Simulation summary

[DFT-PBEsol] VMnFeAl (space group F-43m, cubic): E_form = -0.37 eV per atom
[DFT-HSE06] Y3Pt2Au3 (space group P-62m): average DOS within approximately ±0.2 eV of the Fermi level = 0.497 states/eV per atom
[QSGW] ordered RuSi0.5Ge0.5 (space group P21, monoclinic), cell parameters taken from Fe2SiGe (remark: doubtful): calculated bandgap energy = 0.48 eV [experiment: unstrained RuSi0.5Ge0.5 (alloy, P213): band gap 0.2 eV (electrical transport)]
[DFT-r2SCAN] La4CoBi2 (space group P21/m, monoclinic): smallest separation between any bismuth atom and another atom = 2.757 Å
[rev-vdW-DF2] ZrTa2Se4Te2 (space group P3m1): E_form = -0.79 eV per atom
[CHGNet 0.3.0 (machine-learned potential)] Zr5Te4 (space group I4/m, tetragonal), uniaxial strain ∥ [100]: +2%: volume per atom = 25.9 A^3/atom [experiment: unstrained Zr5Te4 (I4/m): volume 24.74 Å³/atom (293 K, diffraction)]
[DFT (LDA)] UFe2Si2 (space group I4/mmm, tetragonal): volume per atom = 13.6 A^3/atom
[DFT-PBEsol] ZnCdSi2As4 (space group I-4): E_form = -0.12 eV per atom
[DFT-HSE06] Ca2InBi5 (space group I4/mmm, tetragonal): compression modulus = 46 GPa
[DFT-r2SCAN] CrFe2Ni9 (space group P4/mmm): volume per atom = 10.9 A^3/atom
[DFT-PBEsol] CoPdAs (space group P4/nmm, tetragonal): compression modulus = 189 GPa
[DFT-r2SCAN] Ti8AgPdZn2 (space group I4/mmm, tetragonal), uniaxial strain ∥ [001]: -0.5%: lattice parameter along the a axis = 4.241 Å, lattice constant c = 21.71 Å, crystal density = 6.190 g/cm^3, nearest-neighbor distance averaged over all atoms = 2.772 Å, shortest center-to-vertex distance in the Ag coordination polyhedron = 2.825 Å, distance from Ag to its farthest first-shell neighbor = 2.999 Å
[SevenNet-0+D3(BJ) (machine-learned potential)] Pb2AlTaO6 (space group Fm-3m): E_form = -2.31 eV per atom
[optPBE-vdW] VTe2 (space group R3m, rhombohedral): magnetization M = 0.32 μB/atom
[DFT-r2SCAN] PtLi (space group Pmmn, orthorhombic), cell parameters taken from PtPd: calculated bandgap energy = 0.00 eV
[DFT-PBEsol] MnNi2As (space group P4/mmm, tetragonal): calculated bandgap energy = 0.00 eV
[DFT-PBEsol] antiperovskite Sc3InN (space group Pm-3m, cubic), uniaxial strain ∥ [001]: +1%: reflectivity R(λ = 589 nm) = 52.35 %, refractive index n (λ = 589 nm) = 4.193, extinction coefficient at 589 nm = 2.869, refractive index n (λ = 193 nm) = 1.164, extinction coefficient at 193 nm = 1.982
[r²SCAN+D3(BJ)] Nb3TeSe (space group Cmcm, orthorhombic): crystal density = 7.659 g/cm^3, nearest-neighbor distance averaged over all atoms = 2.727 Å, lattice parameter along the a axis = 4.854 Å, b-axis length = 17.80 Å, lattice constant c = 4.869 Å, mean distance between the Nb site and its first-shell neighbors = 2.939 Å
[DFT-r2SCAN] LaCoAl6 (space group P4/mmm, tetragonal), cell parameters taken from LaCoGa6: nearest-neighbor distance averaged over all atoms = 2.550 Å, average distance from the Al site to its 5 nearest neighbors = 2.546 Å
[DFT-r2SCAN] Tl3SeO4F (space group I4/mcm, tetragonal), uniaxial strain ∥ [001]: +1.2%: volume per atom = 18.8 A^3/atom
[DFT-PBEsol] Mo3PtB4 (space group Pmmm, orthorhombic): reflectivity R(λ = 589 nm) = 59.09 %, refractive index n (λ = 589 nm) = 3.094, refractive index n (λ = 193 nm) = 1.989
[DFT-r2SCAN] TiAl8 (space group I4/mmm): calculated bandgap energy = 0.00 eV
[PET-OMat-S (machine-learned potential)] La5BiSe4 (space group I4/m, tetragonal): elastic constant C44 = 12.37 GPa, νH = 0.309, polycrystalline longitudinal elastic wave velocity vl = 3.777 km/s, polycrystalline shear wave velocity = 1.985 km/s, Debye temperature from elastic constants = 212.3 K
[rVV10] CGa4Br6O (space group R3m, rhombohedral), external pressure of 1 GPa: volume per atom = 27.6 A^3/atom